Within DFT-PBEsol, SrZrPd2Sb2 [R3m] is found to have an a of 4.548 Å and a lattice constant c of 23.79 Å.
Within DFT-PBEsol, Ga substituting for Si in CsCl-type RuSi [Pm-3m] (1 in 16) is found to have a substitutional energy of 0.34 eV.
A Lu_Sc center in NaScO2 [I4_1/amd] (substitution level 1/8) was studied in PET-OMat-S (machine-learned potential), where its substitutional energy equals -0.37 eV.
rutile GeO2 [P4_2/mnm] was studied in DFT-PBEsol, where its E_f equals -1.76 eV per atom. As measured, it has a formation enthalpy of -2.004 eV/atom (298.15 K).
Within DFT-PBE, Ga substituting for Cd (site 4 of 4) in Cd4Zn4Se3Te5 [Pm] (12.5% Ga) is found to have a calculated energy gap between occupied and unoccupied states of 0.000 eV.
Within DFT-PBE, CuAg3Cl4 [P-43m] is found to have a highest Γ-point phonon frequency of the simulation cell of 214.7 1/cm and an enthalpy of mixing ΔH_mix from the F-43m end members CuCl and AgCl of 2.033 meV atom⁻¹.
Na4ZrCO6 [C2] was studied in HSE06@PBE, where its calculated VBM–CBM gap equals 5.04 eV.
Within DFT-PBEsol, the (010) surface of InGaAlP3 [Cm] (7.9 Å film) is found to have a mean nearest-neighbour distance of 2.367 Å, an extent of the slab's atomic coordinates along the surface normal of 6.472 Å and a shortest interatomic distance d_min of 2.317 Å.
A (11-20) slab of HfTiSbP [P6_3mc] (7.5 Å thick layer) was studied in DFT-PBE, where its D(E) averaged from about 0.2 eV below to about 0.2 eV above E_F equals 0.645 states/eV per atom.
A (11-20) slab of AuAgI2 [R3m] (9.1 Å thick layer) was studied in revPBE (remark: doubtful: the cells may differ in a second way, such as a distortion that only some of them made, so their differences needn't come from the stated change), where its E_vac − E_CBM equals 3.63 eV.
A Sn_As center (site 2 of 3) in In2Al3As5 [Cm] (substitution level 1/15) was studied in PET-MAD-S 1.6 (machine-learned potential), where its substitutional energy equals 2.09 eV.
A Hg_Al center in BAlP2 [P-4m2] (substitution level 1/8) was studied in DFT-PBEsol, where its substitutional energy equals 1.91 eV.
Within DFT-PBE, a (11-20) slab of Ga3PAsSb [P3m1] (8.0 Å thick layer) is found to have a calculated smallest valence-to-conduction band gap at the same k-point of 1.290 eV.
Sc4AlInN6 [C2/m] was studied in DFT-PBEsol, where its E_f equals -1.50 eV per atom.
Within SevenNet-0 (machine-learned potential), YScN2 [C2/m] is found to have a G_H of 100.9 GPa and a Hill-averaged Young's modulus of 256.0 GPa.
A neutral Vac_Nb center in YNbO4 [P2_1] (24 atoms per supercell) was studied in DFT-PBE, where its net μ_spin per cell equals 3 μ_B and its largest single-site spin moment (m_max) equals 0.521 μ_B.
Within DFT-r2SCAN, SrCaMg2O8 [P-1] is found to have an enthalpy of mixing ΔH_mix from the P21/c end members CaMgO4 and SrMgO4 of 2.217 meV atom⁻¹.
A (11-20) slab of CdHgZnS3 [P3m1] (4.0 Å thick layer) was studied in DFT-PBEsol, where its E_vac − E_CBM equals 3.98 eV.
Within r2SCAN+D3(BJ), InP3O9 [Cc] (remark: doubtful: it includes the strain energy of another functional's geometry) is found to have an E_f of -2.20 eV per atom.
Within PW91, a (010) slab of In3PAsSb [Imm2] (6.5 Å thick layer) is found to have an ionisation energy of 4.70 eV.
A (100) slab of matlockite PbFCl (4.0 Å thick layer) was studied in HSE06@PBE, where its calculated VBM–CBM gap equals 4.84 eV. Experiment gives bulk PbFCl (P4/nmm) a band gap of 5.2 eV (single crystal, reflection spectroscopy).
A neutral H_i center in TiHfCN [R3m] (28-atom supercell, referenced to the pure elements) was studied in MACE-MPA-0 (machine-learned potential), where its formation energy equals 1.02 eV.
A (100) thin film of VO2 (thickness of about 9 Å, with substitution of the outermost O by Se) was studied in PBE+U, where its D(E) averaged from about 0.2 eV below to about 0.2 eV above E_F equals 0.197 states/eV per atom, its spin polarization P close to the Fermi level equals 77.05 % and its largest single-site spin moment (m_max) equals 1.508 μ_B.
A (100) slab of CaZn2Si2 [Imm2] (8.2 Å thick layer) was studied in DFT (LDA) (remark: doubtful: it includes the strain energy of another functional's geometry), where its surface energy per unit area equals 1.12 J m-2.
In3AlGaN5 [Cm] was studied in DFT-PBEsol, where its mean atomic volume equals 13.5 Å^3/atom.
Within PET-MAD-S 1.6 (machine-learned potential), a (11-20) slab of MgHgZnS3 [P3m1] (6.0 Å thick layer) is found to have a surface energy per unit area of 0.47 J m-2.
Within DFT-r2SCAN, a (001) thin film of CoCu2 (film thickness ~11 Å) is found to have a work function φ of 4.42 eV.
Within DFT-r2SCAN, Sb substituting for P in a sheet of P (under +0.8% of biaxial strain in its plane, 3.12% Sb) (remark: doubtful) is found to have an E_vac − E_CBM of 4.04 eV.
Within DFT-PBEsol, the (10-10) surface of wurtzite MgSe [P63mc] (14.6 Å film) is found to have a calculated VBM–CBM gap of 2.54 eV. As measured, bulk MgSe (zincblende, F-43m) has a band gap of 4.0 eV.
Ba substituting for Ca in CaMnF4 [I4/mcm] (1 in 4) was studied in DFT-PBE (remark: doubtful), where its substitutional energy equals 0.26 eV.
A neutral Vac_Pd center (next to 6 In and 3 Lu) in LuPdIn [P31m] (27 atoms per supercell) was studied in DFT-r2SCAN, where its avg. 1NN radial relaxation around the defect (+ outward, − inward) equals -0.088 Å and its max. displacement of host atoms equals 0.313 Å.
BiPTa2O4Se4 [Cm] was studied in DFT-PBEsol, where its E_f equals -1.31 eV per atom.